Simulation summary

AgNaBr2 (R-3m) / PBE+D3 / volume: 25.4 A^3/atom
SnSiGe2 (R3m), +1% (10-10) biaxial strain / PBEsol / electronic DOS in a window of about ±0.2 eV centered on the Fermi energy: 0.066 states/eV per atom / strain-induced change in total energy: 1.881 meV atom⁻¹ / mean in-plane stress (negative in compression): 1.253 GPa
In3Ag5S4 (Cm) / revPBE / computed electronic band gap: 0.00 eV
HgCdSeTe (I-4m2) / r2SCAN / computed electronic band gap: 0.00 eV
trirutile-type MgTa2O6, uniaxial [001] strain of +1.6% / PBEsol / volume: 11.5 A^3/atom; vs experimental value: unstrained MgTa2O6 (P42/mnm): volume = 11.38 Å³/atom (diffraction)
ScGaO3 (R3c), at p = 2.5 GPa / PBE / cell length a: 5.197 angstrom / c lattice constant: 13.84 angstrom / crystal density: 5.008 g/cm³ / average distance from each atom to its closest neighbor: 1.968 angstrom / shortest Sc–neighbor distance in the first coordination shell: 2.065 angstrom / first-shell Sc bond distance (max.): 2.176 angstrom
orthorhombic SrH2 / SevenNet-0 (machine-learned potential) / volume: 14.9 A^3/atom; vs experimental value: volume = 14.93 Å³/atom (293 K, diffraction)
LiAlAs2O7 (C2) / PBE / cell length a: 6.680 angstrom / b: 8.133 angstrom / c lattice constant: 4.708 angstrom / crystal density: 3.964 g/cm³ / average distance from each atom to its closest neighbor: 1.751 angstrom / cell angle beta (conventional cell): 104.3 °; vs experimental value: a = 6.583, b = 8.007, c = 4.635 Å (single crystal, 293 K, single-crystal X-ray diffraction, on the paper's own axes); LiAlAs2O7 (monoclinic): density = 4.146 g/cm³ (calculated from lattice parameters, X-ray)
Hf7ZrN8 (P-6m2), +2% (10-10) biaxial strain / PBEsol / computed electronic band gap: 0.00 eV
β-Ge3N4 (P63/m), -1% biaxial strain in the (0001) plane / r2SCAN+D3(BJ) / conduction-band effective mass: 0.27 m₀
GaAlO3 (P21), uniaxial [100] strain of -0.75% / PBE / volume: 14.1 A^3/atom
Ga3N2P (P63mc), at 6 GPa / r2SCAN / computed electronic band gap: 0.00 eV
Ga3AlPAs3 (Amm2), -0.8% uniaxial strain along [010] / PBE / volume: 22.8 A^3/atom
trigonal Te, at p = 0.5 GPa / SevenNet-l3i5+D3(BJ) (machine-learned potential) (remark: doubtful: it relaxed to a cell whose proportions differ from the given one's by over 8%) / volume: 30.8 A^3/atom; vs experimental value: Te (P3221) at ambient pressure: volume = 33.77 Å³/atom (diffraction)
Mg3ZnTe4 (Cmmm) / r2SCAN / volume: 26.0 A^3/atom
WO3 (Pm-3m), +1% (001) biaxial strain / PBEsol (remark: without LO-TO splitting) / top zone-centre optical mode: 579 cm^-1
Cd6S3Se2Te (Cm), uniaxial [001] strain of -1.5% / PBEsol / strain-induced change in total energy: 0.803 meV atom⁻¹ / longitudinal stress in uniaxial tension (+) or compression (−): -0.561 GPa
Ga3PAsSb (Imm2), +0.5% (001) biaxial strain / PBEsol / volume: 23.7 A^3/atom
beta-NaFeO2-type LiInS2, strained +0.75% in shear between [100] and [010] / HSE06@PBE / computed E_g^dir: 3.117 eV; vs experimental value: unstrained LiInS2 (orthorhombic wurtzite-type (beta-NaFeO2 type), Pna21): band gap = 3.72 eV (single crystal, 80 K, optical absorption edge)
Pt3PdGeSi3 (Pm), -1.5% (100) biaxial strain / PBEsol / volume: 14.9 A^3/atom
AsTe (P63/mmc), started as wurtzite / PBE (remark: doubtful) / electronic DOS in a window of about ±0.2 eV centered on the Fermi energy: 0.610 states/eV per atom
1T-HfS2 (P-3m1), uniaxial [1-100] strain of -2% / r2SCAN+D3(BJ)-ATM / strain-induced change in total energy: 4.140 meV atom⁻¹ / longitudinal stress in uniaxial tension (+) or compression (−): -2.949 GPa
TiSi (Cmmm) / WC / electronic DOS in a window of about ±0.2 eV centered on the Fermi energy: 0.586 states/eV per atom / Fermi-surface average of v_F: 4.361 10⁵ m/s
In4AlAs2Sb3 (R3m) / PET-OMAD-S+D3(BJ) (machine-learned potential) / volume: 29.8 A^3/atom
PbSiO4 (I-4) / GW (G0W0 from PBE) / computed E_g^dir: 4.008 eV
Ga3Al3As2Sb4 (Cm) / PET-OMat-S (machine-learned potential) (remark: without LO-TO splitting) / top zone-centre optical mode: 335 cm^-1
Pb2BeSn2Te5 (P4mm) / r2SCAN / E_form: -0.01 eV per atom
W2Mo2Te5SSe2 (Cm) / optB88-vdW / hole effective mass (harmonic mean over directions): 1.346 m₀
MoSSe, sheet / PBE / E_form: -0.78 eV per atom
PdNiSi2 (Pmn21) / PET-OMat-S (machine-learned potential) / E_form: -0.45 eV per atom
Al6N5As (Pm) / PBEsol / E_form: -1.08 eV per atom
Bi2GaSbTe6, ultrathin sheet, at the lattice parameters of Bi2InSbTe6 / PBEsol / hole effective mass (harmonic mean over directions): 0.771 m₀